First-principles data

formula  symmetry  system  method  remark  result  experimental value
monoclinic lead metaniobate (PbNb$_2$O$_6$)  #12  -  HSE06  without LO-TO splitting  ω$_{max}$(Γ) 860 cm-1  -
GaIn3N4  Pmn21  -  r2SCAN  -  volumetric mass density 6.770 g/cm³; avg. NN distance r$_{NN}$ 2.027 Å; cell length a 6.905 Å; lattice constant b 5.981 Å; lattice parameter c 5.586 Å; mean interatomic distance between indium and its 4 nearest neighbouring atoms 2.162 Å  -
W4Pt  R-3m  -  r2SCAN+SOC  -  average volume per atom 16 A^3/atom  -
tetragonal Sc$_3$RhNi$_2$  #123  -  SevenNet-l3i5 (machine-learned potential)  -  ΔH$_f$ -0.7 eV per atom  -
tetragonal Sc$_2$Se  #139  -  HSE06  -  average volume per atom 19 A^3/atom  -
monoclinic Mg$_3$CdHg$_2$Te$_6$  #12  -  HSE06  -  lowest optical phonon frequency at Γ (imaginary shown as negative) 30.44 cm-1  -
rhombohedral potassium azide (KN$_3$)  #166  -  PBEsol  -  average volume per atom 20 A^3/atom  KN3 (I4/mcm): volume = 16.62 Å³/atom (diffraction)
hexagonal Mg$_3$Y$_3$IrSi$_2$  #189  -  PBEsol  -  average volume per atom 21 A^3/atom  -
monoclinic HgTeSe$_2$  #12  -  r2SCAN+D3(BJ)  -  calculated energy band gap 0.6 eV  -
B3 beryllium selenide  -  -1.5% equibiaxial strain in (001)  GFN1-xTB (tight binding)  -  average volume per atom 17 A^3/atom  -
trigonal germanium ditelluride (GeTe$_2$)  #164  at the lattice parameters of SiTe$_2$  LDA  -  lowest optical phonon frequency at Γ (imaginary shown as negative) 77.33 cm-1  -
trigonal Nb$_3$MoS$_5$Se$_3$  #156  -  optB86b-vdW  -  calculated energy band gap 0.0 eV  -
Al3P2As  I-4m2  -  MACE-MPA-0 (machine-learned potential)  -  average volume per atom 21 A^3/atom  -
hexagonal ScHfN  #187  -  LDA (VWN)  -  average DOS within approximately ±0.2 eV of the Fermi level 0.390 states/eV per atom  -
tetragonal BaNiSn$_3$  #107  -  r2SCAN  -  phonon-limited basal-plane resistivity at 300 K 18.85 uOhm cm; e-ph resistivity at 300 K (I ∥ c) 26.90 uOhm cm; e-ph coupling constant 0.329; electronic MFP λ$_e$ (T = 300 K) 10.17 nm  -
monoclinic Ag$_2$CdSnSe$_4$  #6  -  PBEsol  -  ΔH$_f$ -0.2 eV per atom  Ag2CdSnSe4 (orthorhombic, Cmc21): formation enthalpy = -300.8 kJ/mol (298 K, EMF)